We ran PBEsol on FePd6Au (P4/mmm) and found that its electronic density of states near the Fermi level (within about 0.2 eV) is 0.975 states/eV per atom, its spin polarization P close to the Fermi level is -26.15 % and its largest single-site spin moment (m_max) is 3.321 μB.

We ran r2SCAN on tetragonal Mo2Al3 (I4/mmm, #139) ((001) in-plane biaxial strain of -2.4%) and found that its electronic density of states near the Fermi level (within about 0.2 eV) is 0.543 states/eV per atom and its mean biaxial stress (tension positive) is -5.478 GPa.

We ran PBEsol on tetragonal Sc4Fe (I4/m, #87) (+1.5% uniaxial deformation along [001]) and found that its electronic density of states near the Fermi level (within about 0.2 eV) is 1.055 states/eV per atom, its E_strained − E_unstrained is 1.820 meV/atom and its σ (uniaxial, tension positive) is 1.761 GPa.

As measured, Co4N (Pm-3m) has an ordered moment of 1.43 μB (film, for Co, 300 K, XMCD). When Co4N (Pm-3m) (+2.25% biaxial strain in the (001) plane, other dimensions held) is calculated with AM05, the electronic density of states near the Fermi level (within about 0.2 eV) is 1.385 states/eV per atom, the spin polarization P close to the Fermi level is -80.29 %, the largest single-site spin moment (m_max) is 1.917 μB, the E_strained − E_unstrained is 17.38 meV/atom and the mean biaxial stress (tension positive) is 11.96 GPa.